NbVRu (space group I4mm) by HSE (remark: without LO-TO splitting) -> highest zone-center phonon frequency 339 cm-1
L12 TiCo3 (space group Pm-3m), -1.2% biaxial strain in the (110) plane by GGA-PBEsol (remark: doubtful: the cells may be in different spin or electronic states, so their differences needn't come from the stated change; without LO-TO splitting) -> highest zone-center phonon frequency 298 cm-1
tetragonal Sc2RuPt (space group P4/mmm, No. 123), +3% biaxial strain in the (100) plane, other dimensions held by GGA-PBEsol (remark: without LO-TO splitting) -> highest zone-center phonon frequency 305 cm-1
orthorhombic ordered Mg0.25Cd0.75Se0.5Te0.5 (space group Amm2, No. 38) by r²SCAN (remark: without LO-TO splitting) -> highest zone-center phonon frequency 263 cm-1
tetragonal Ti4AgAl5 (space group P4/mmm, No. 123) by GGA-PBEsol (remark: without LO-TO splitting) -> highest zone-center phonon frequency 310 cm-1
rhombohedral ordered Cd0.6Hg0.4S0.2Te0.8 (space group R3m, No. 160) by GGA-PBEsol (remark: without LO-TO splitting) -> highest zone-center phonon frequency 242 cm-1
ZrTe2 (space group R-3m) by HSE06+D3(BJ) (remark: without LO-TO splitting) -> highest zone-center phonon frequency 234 cm-1
rhombohedral ordered Ca0.5Sr0.5S0.5Te0.5 (space group R3m, No. 160) by PET-MAD-S 1.6 (machine-learned potential) (remark: without LO-TO splitting) -> highest zone-center phonon frequency 222 cm-1
monoclinic Cd4Zn2SeS3Te2 (space group C2, No. 5) by HSE (remark: without LO-TO splitting) -> highest zone-center phonon frequency 284 cm-1
hexagonal Pd6Ge2Si (space group P-62m, No. 189) by GGA-PBEsol (remark: without LO-TO splitting) -> highest zone-center phonon frequency 366 cm-1
tetragonal ordered In0.2Al0.8Sb (space group I-4m2, No. 119), -2.4% biaxial strain in the (001) plane, other dimensions held by r²SCAN (remark: without LO-TO splitting) -> highest zone-center phonon frequency 354 cm-1
monoclinic In4AlGaP2As4 (space group Cm, No. 8), -1.5% biaxial strain in the (001) plane by r²SCAN (remark: without LO-TO splitting) -> highest zone-center phonon frequency 367 cm-1
orthorhombic Mo3AlGa2Sb3 (space group Fmm2, No. 42), -1.6% biaxial strain in the (100) plane by r²SCAN (remark: without LO-TO splitting) -> highest zone-center phonon frequency 346 cm-1
trigonal HfV3Al2C2 (space group P3m1, No. 156) by GGA-PBEsol (remark: without LO-TO splitting) -> highest zone-center phonon frequency 690 cm-1
In2Bi2Se5 (space group P-3m1) by rVV10 (remark: without LO-TO splitting) -> highest zone-center phonon frequency 158 cm-1
rock salt zinc oxide (space group Fm-3m, No. 225), +3.6% shear strain between [110] and [001] by GGA-PBEsol (remark: without LO-TO splitting) -> highest zone-center phonon frequency 243 cm-1; vs observed: ZnO (P63mc): highest zone-centre phonon = 552 cm⁻¹ (the silent B1 mode, at 10 K, by inelastic neutron scattering, on a single crystal)